[DFT-r2SCAN] LaZn3Ge2 (C2/m): bare Drude plasma energy = 3.93 eV, minimum Drude plasma frequency over polarization directions = 3.53 eV, lowest-energy plasmon = 13.65 eV, −Re(ε)/Im(ε) at a wavelength of 633 nm = 0.01, fraction of incident sunlight absorbed by an opaque specimen = 39 %, luminous transmittance of a 10 nm thick film = 19 %
[DFT-r2SCAN] SrIn2Ga2 (I4/mmm): reflectivity for light of wavelength 450 nm = 65 %, reflectivity for light of wavelength 550 nm = 62 %, reflectivity for light of wavelength 633 nm = 60 %, reflectivity for light of wavelength 650 nm = 60 %
[DFT-r2SCAN] V2Mn4Al3C3 (C2/c): total magnetic moment per atom = 0.00 Bohr magnetons per atom
[DFT-HSE06] NiPdPt6 (P4/mmm): theoretical bandgap energy = 0.00 eV
[DFT-r2SCAN] PtZn6Ga12 (R-3): plasma frequency = 5.28 eV, r.m.s. Fermi speed = 7.73 ×10⁵ m/s, λ × ρ_0 = 14.5 ×10⁻¹⁶ Ω m², minimum plasma frequency = 4.97 eV, plasma frequency along the direction where it is highest = 5.86 eV, product of bulk resistivity and mean free path (ρ_0λ) along the optimal axis = 12.3 ×10⁻¹⁶ Ω m²
[r²SCAN+U] MgMoF5 (P21/c): mean Bader charge on magnesium atoms = 1.81 e, mean Bader charge on molybdenum atoms = 2.21 e, mean Bader charge on fluorine atoms = -0.80 e
[DFT-r2SCAN] ErFe6Ge6 (P6/mmm): modulus of rigidity = 83.8 GPa, E = 207 GPa, Poisson's ratio ν = 0.23, density ρ = 8.45 g/cm3, inverse volume compressibility = 129 GPa, universal anisotropy = 0.30
[DFT-r2SCAN] SrMgAg (Pnma): real part of the relative permittivity at 633 nm = -14, imaginary dielectric function ε_2(633 nm) = 11
[DFT-r2SCAN] Ca7SnGe2N2 (Cmmm): real part of the relative permittivity at 633 nm = 6.6, imaginary dielectric function ε_2(633 nm) = 11
[DFT-r2SCAN] Zr6InC (R-3): number of electrons in occupied 4d states per Zr atom = 3.0, mean energy of the filled zirconium 4d states measured from the Fermi level = -1.56 eV, number of electrons in occupied 5s states per In atom = 1.2, mean energy of the filled indium 5s states measured from the Fermi level = -6.05 eV, number of electrons in occupied 5p states per In atom = 2.7, mean energy of the filled indium 5p states measured from the Fermi level = -2.03 eV
[r²SCAN+U shifted to the HSE06 gap] Li4V5O10 (P1): n (λ = 589 nm, E at 35° to a) = 2.19, refractive index at 589 nm for light polarized at 25° to b = 2.33, 589 nm refractive index for polarization 26° off the c-axis = 2.99
[r²SCAN+U] FrNi(SeO4)2 (P-1): antiferromagnetic ordering temperature = 2.4 K, T_MF = 5.2 K, T_CW = -0.68 K, spin-wave bandwidth = 3.6 meV, spin-wave velocity along the fastest direction = 1.4 km s⁻¹
[DFT-r2SCAN] hcp Pd (P63/mmc): bulk modulus B_0 = 182 GPa; vs experimental value: Pd (Fm-3m): bulk modulus 190 GPa (powder, X-ray diffraction in a diamond anvil cell to 80 GPa)
[r²SCAN+rVV10] Ag2Te2Se (P-1): mean Bader atomic volume of silver = 20.8 Å^3, mean Bader atomic volume of tellurium = 31.2 Å^3, mean Bader atomic volume of selenium = 25.5 Å^3
[r²SCAN+rVV10] Ca2MgZnBi4 (I-4m2): V/N = 28.2 Å³ per atom
[DFT-r2SCAN] Na4Sc3NpSe8 (R-3m): mean Bader charge on sodium atoms = 0.86 e, mean Bader charge on scandium atoms = 1.82 e, mean Bader charge on neptunium atoms = 1.78 e, mean Bader charge on selenium atoms = -1.34 e